DFT results

Compound & Symmetry & Case & Functional & Mean atomic volume [Å³ per atom] & observed \\
\hline
Be$_{4}$Te$_{3}$O & P-43m & - & r2SCANh & 17.6 & - \\
La$_{2}$AgCuSi$_{2}$ & P-6m2 & - & SCAN & 22.4 & - \\
CdZn$_{4}$S$_{2}$Te$_{3}$ & R3m & biaxially strained by -0.8% in the (10-10) plane & DFT (PBEsol) & 25.2 & - \\
Os$_{2}$B$_{3}$ & P6$_{3}$/mmc & - & DFT (PBEsol) & 9.5 & - \\
CSi$_{4}$ & Imm2 & - & GFN1-xTB (tight binding) & 17.0 & - \\
Ta & Im-3m & -1.5% biaxial strain in the (111) plane & r2SCAN+SOC & 17.8 & unstrained Ta (Im-3m): volume 18.01 Å³/atom (diffraction) \\
PtSn$_{2}$Se$_{6}$ & R-3 & - & rVV10 & 25.3 & - \\
B3 CaSe & - & - & r2SCAN meta-GGA & 35.4 & - \\